First-principles data

Task: estimate the HSE06 result for an isolated sheet of GeBi₂Te₄ (space group R3̄m) (2 layers).
Answer: conduction band minimum below the vacuum level 4.18 eV

Q: What does PBE give for the (112̄0) facet of ZnBeSTe (space group R3m) (5.9 Å film)?
A: The conduction band minimum below the vacuum level is 4.07 eV.

Q: What does PBEsol give for an isolated sheet of orthorhombic germanium monosulfide (space group Pnma) (2 layers)?
A: The conduction band minimum below the vacuum level is 3.54 eV.
Experimentally, GeS (Pnma) has an electron affinity of 4.11 eV (photoemission ionisation energy minus band gap).

Q: What does HSE06@PBE give for a sheet of 1T-HfSe2 (space group P-3m1) (2 layers)?
A: The conduction band minimum below the vacuum level is 4.68 eV.

Q: What does r2SCAN give for the (100) facet of HInO₂ (space group Pmn2₁) (10.0 Å film)?
A: The conduction band minimum below the vacuum level is 4.54 eV.

Q: What does PBE give for an isolated sheet of ordered In₀.₅Al₀.₅S (remark: doubtful)?
A: The conduction band minimum below the vacuum level is 4.63 eV.

Q: What does RPBE give for a neutral N vacancy in a sheet of BN (32-atom cell)?
A: The conduction band minimum below the vacuum level is 2.56 eV.

Q: What does TPSS give for the (001) facet of alpha-cristobalite silicon dioxide (space group P4₁2₁2) (8.9 Å film)?
A: The conduction band minimum below the vacuum level is 4.03 eV.
In the lab, SiO2 (amorphous) shows an electron affinity of 0.9 eV (298 K).

Q: What does PBEsol give for the (112̄0) facet of Ga₂CO (space group R3m) (8.2 Å film)?
A: The conduction band minimum below the vacuum level is 4.94 eV.

Task: estimate the PBEsol result for the (001) facet of perovskite lanthanum scandate (11.3 Å film).
Answer: conduction band minimum below the vacuum level 1.94 eV

Task: estimate the optB86b-vdW result for the (112̄0) facet of lithium gallium telluride (space group R3m) (8.7 Å film).
Answer: conduction band minimum below the vacuum level 4.35 eV

Q: What does PBE0@PBE give for the (010) facet of ordered Mg₀.₇₅Cd₀.₂₅O (space group C2/m) (7.7 Å film)?
A: The conduction band minimum below the vacuum level is 3.19 eV.

Q: What does r2SCAN give for the (100) facet of sodium bismuth sulfide (space group Fdd2) (10.2 Å film)?
A: The conduction band minimum below the vacuum level is 3.91 eV.

Task: estimate the PBEsol result for the (110) surface of GeCSi4 (space group P-1) (13.8 Å film).
Answer: conduction band minimum below the vacuum level 4.80 eV

Task: estimate the PBE+D3 result for an isolated sheet of CdBrI (space group P3m1) (1 layer) (remark: doubtful).
Answer: conduction band minimum below the vacuum level 3.94 eV

Q: What does r2SCAN+rVV10 give for the (100) facet of chromium tantalate (space group Pmn2₁) (9.1 Å film)?
A: The conduction band minimum below the vacuum level is 4.52 eV.

Q: What does r2SCAN+D3(BJ) give for the (0001) facet of lithium bismuthide (space group P6₃/mmc) (8.5 Å film)?
A: The conduction band minimum below the vacuum level is 1.84 eV.

Task: estimate the r2SCAN result for an isolated sheet of orthorhombic tin monoselenide (space group Pnma) (2 layers).
Answer: conduction band minimum below the vacuum level 3.48 eV
When SnSe (orthorhombic (GeS-type, Pnma)) is measured, the electron affinity is 4.03 eV ((100) face, photoemission plus optical absorption).

Task: estimate the PW91 result for the (11-20) surface of CsCd4P3 (space group R-3m) (10.9 Å film).
Answer: conduction band minimum below the vacuum level 3.74 eV

Q: What does RPBE+D3 give for a (11-20) film of CdHgS2 (about 8 Å thick ({110} on the underlying cubic axes), with Se for the outermost S)?
A: The conduction band minimum below the vacuum level is 4.35 eV.

Task: estimate the r2SCAN+rVV10 result for an isolated sheet of GeSb₂SeTe₃ (space group R3m) (1 layer) (remark: doubtful: the k-points may have missed a band edge, or a crossing of bands).
Answer: conduction band minimum below the vacuum level 4.01 eV

Q: What does HSEsol give for a (100) slab of zinc(II) oxide (about 11 Å thick, with Cd for the outermost Zn)?
A: The conduction band minimum below the vacuum level is 4.43 eV.

Q: What does PBE give for the (101̄0) facet of cinnabar mercuric telluride (space group P3₁21) (5.5 Å film)?
A: The conduction band minimum below the vacuum level is 4.13 eV.
Experimentally, HgTe (F-43m) has an electron affinity of 5.5 eV.

Task: estimate the revTPSS result for the (112̄0) facet of ordered Cd₀.₄Zn₀.₆S₀.₆Se₀.₄ (space group R3m) (8.0 Å film).
Answer: conduction band minimum below the vacuum level 3.81 eV